{"formula": "Na2K2PoS", "sg": "P4/nmm, #129", "xc": "DD-RSH-CAM", "computed band gap [eV]": 2.7}
{"formula": "CoRhMnSi", "sg": "F-43m, #216", "case": "(001) biaxial strain, ε = -1%", "xc": "HSE12", "magnetic moment per atom [μ_B/atom]": 1.3}
{"formula": "PbCO3", "sg": "Pmmn", "case": "at 4 GPa", "xc": "rev-vdW-DF2", "electron effective mass [m_e]": 1.36}
{"formula": "W5Ti7", "sg": "Cmmm, #65", "case": "(001) biaxial strain, ε = -3%", "xc": "GGA-PBEsol", "DOS near EF (about ±0.4 eV) [states/eV per atom]": 1.368, "strain energy per atom [meV/atom]": 26.77, "mean in-plane normal stress in the tension-positive convention [GPa]": -8.580}
{"formula": "Al3CoMn2", "sg": "P4/mmm, #123", "xc": "PET-OMat-S (machine-learned potential)", "average volume per atom [Å3/atom]": 13}
{"formula": "C22I14", "sg": "C2/m", "xc": "r2SCAN+D3(BJ)", "remark": "doubtful", "direction-averaged hole mass mh (harmonic mean) [m_e]": 1.350}
{"formula": "Pb2PtLaSi", "sg": "I4mm, #107", "case": "+2.4% uniaxial deformation along [110], cell otherwise fixed", "xc": "HSE06", "computed band gap [eV]": 0.0}
{"formula": "Li2RbCsSiO4", "sg": "P-1, #2", "xc": "M08-SO", "computed band gap [eV]": 8.2}
{"formula": "Al2Fe3Mn", "sg": "Cmmm, #65", "case": "4 GPa", "xc": "PET-OMat-S (machine-learned potential)", "average volume per atom [Å3/atom]": 11}
{"formula": "HfVCN", "sg": "R3m, #160", "xc": "optB88-vdW", "average volume per atom [Å3/atom]": 11}
{"formula": "AuAgNi6", "sg": "P4/mmm, #123", "case": "ferromagnetic", "xc": "WC", "magnetic moment per atom [μ_B/atom]": 0.4}
{"formula": "SnS2 (tin disulfide)", "sg": "R-3m, #166", "case": "+2.4% uniaxial deformation along [1-100], cell otherwise fixed", "xc": "B1WC", "computed band gap [eV]": 2.1, "lab value": "unstrained SnS2 (P-3m1): band gap 2.28 eV (single crystal, XPS and inverse photoemission)"}
{"formula": "Cs2KInF6", "sg": "Fm-3m", "case": "on the lattice of Cs2KNiF6", "xc": "GGA-PBEsol", "G_Hill [GPa]": 23.78, "E_VRH [GPa]": 63.71, "C11 [GPa]": 132.3, "C12 [GPa]": 33.06, "C44 [GPa]": 13.81}
{"formula": "BaMn2PSb", "sg": "I4mm", "xc": "GGA-PBEsol", "ΔHf [eV/atom]": -0.5}
{"formula": "BiZn3Rh4", "sg": "I4/mmm, #139", "xc": "GGA-PBEsol", "DOS near EF (about ±0.2 eV) [states/eV per atom]": 0.251, "G_Hill [GPa]": 71.07, "E_VRH [GPa]": 189.1, "C11 [GPa]": 289.8, "C12 [GPa]": 117.5, "C13 [GPa]": 146.2}
{"formula": "In4NSb3", "sg": "P3m1, #156", "xc": "PET-OMat-S (machine-learned potential)", "average volume per atom [Å3/atom]": 31}
{"formula": "SnAg", "sg": "Pm-3m, #221", "xc": "revTPSS", "average volume per atom [Å3/atom]": 21}
{"formula": "Sn2NiAuCu", "sg": "P3m1, #156", "xc": "GGA-PBEsol", "DOS near EF (about ±0.2 eV) [states/eV per atom]": 0.314, "G_Hill [GPa]": 37.16, "E_VRH [GPa]": 100.8, "C11 [GPa]": 166.1, "C12 [GPa]": 102.0, "C13 [GPa]": 74.34}
{"formula": "ordered AlAs0.25Sb0.75", "sg": "I-42m, #121", "xc": "CAM-B3LYP", "computed band gap [eV]": 4.2}
{"formula": "Co4Zr3Ta", "sg": "Pmmm, #47", "xc": "MACE-MPA-0 (machine-learned potential)", "minimum optical phonon frequency ω_min at the Γ point (imaginary modes negative) [cm^-1]": -52.37}
{"formula": "Ti2CoS4", "sg": "C2/m, #12", "case": "4 GPa", "xc": "GGA-PBEsol", "average volume per atom [Å3/atom]": 14}
{"formula": "Nb4GaC2P", "sg": "P-6m2", "xc": "r²SCAN", "average volume per atom [Å3/atom]": 14}
{"formula": "ZnCuRhY3Cd3", "sg": "P-62c, #190", "xc": "r²SCAN", "DOS near EF (about ±0.4 eV) [states/eV per atom]": 0.611}
{"formula": "H8Mn3P2O12", "sg": "P2_1/c, #14", "xc": "GGA-PBEsol", "remark": "not the ground state", "G_Hill [GPa]": 30.33, "E_VRH [GPa]": 78.82, "largest single-site spin moment (m_max) [μB]": 4.310, "Voigt-Reuss-Hill Poisson ratio ν_VRH": 0.299, "longitudinal sound velocity vl (polycrystalline) [km/s]": 5.851, "polycrystalline transverse sound velocity [km/s]": 3.132}